Calculations on B2PN (P-4m2) with PET-OMat-S (machine-learned potential) yield a mean atomic volume of 8.8 Å^3/atom.
Calculations on rock-salt HgTe (external pressure of 0.5 GPa) with PET-MAD-S 1.6 (machine-learned potential) yield a mean atomic volume of 28.1 Å^3/atom. Experimentally, HgTe (F-43m) at ambient pressure has a volume of 34.01 Å³/atom (diffraction).
With vdW-DF-cx, we obtain for Cu2GaScO4 (P-3m1) a mean atomic volume of 11.9 Å^3/atom.
Calculations on SnSi5C6 (Pm) (ε_biax = +1.5% in the (001) plane) with DFT (PBEsol) yield a mean atomic volume of 11.5 Å^3/atom.
Calculations on diamond-cubic Ge (Fd-3m) with DFT (r2SCAN) yield a mean atomic volume of 22.9 Å^3/atom. Measurements on it find a volume of 22.63 Å³/atom (diffraction).
Calculations on L12 LaSn3 (Pm-3m) (uniaxial [001] strain of +1.5%) with DFT (LDA) yield a mean atomic volume of 26.2 Å^3/atom. Measurements on unstrained LaSn3 (Pm-3m) find a volume of 27.34 Å³/atom (diffraction).
Calculations on SiGe5N8 (I-4) (+2% biaxial strain in the (001) plane) with DFT (PBE) yield a mean atomic volume of 11.5 Å^3/atom.
With MACE-MPA-0 (machine-learned potential), we obtain for Ni2AsSb (P-6m2) a mean atomic volume of 16.2 Å^3/atom.
Calculations on anatase TiO2 (ε_biax = +1% in the (001) plane) with DFT (PBE) yield a mean atomic volume of 11.7 Å^3/atom. When unstrained TiO2 (I41/amd) is measured, the volume is 11.35 Å³/atom (298 K, diffraction).
Calculations on LiAsWO6 (Imma) with PET-MAD-S 1.6+D3(BJ) (machine-learned potential) yield a mean atomic volume of 13.1 Å^3/atom.
With optB86b-vdW, we obtain for antiperovskite Ca3SnO (Pm-3m) (ε_biax = +1.5% in the (001) plane) a mean atomic volume of 22.5 Å^3/atom. Experimentally, unstrained Ca3SnO (Pm-3m) has a volume of 22.59 Å³/atom (diffraction).
With DFT (r2SCAN), we obtain for TiTaRu2 (Fm-3m) (external pressure of 3 GPa) a mean atomic volume of 15.0 Å^3/atom.
With MACE-MPA-0 (machine-learned potential), we obtain for Tl2Zn3N2Te (P6/mmm) a mean atomic volume of 25.3 Å^3/atom.
Calculations on TaSbO5 (Cmmm) (at 20 GPa) with PET-OMAD-S (machine-learned potential) yield a mean atomic volume of 15.7 Å^3/atom.
Calculations on alpha-Al2O3 (R-3c) (at 10 GPa) with DFT (PBEsol) yield a mean atomic volume of 8.2 Å^3/atom. As measured, Al2O3 (R-3c) at ambient pressure has a volume of 8.47 Å³/atom (diffraction).
With DFT (PBEsol), we obtain for Ti2WCoSi4 (Pm) a mean atomic volume of 13.6 Å^3/atom.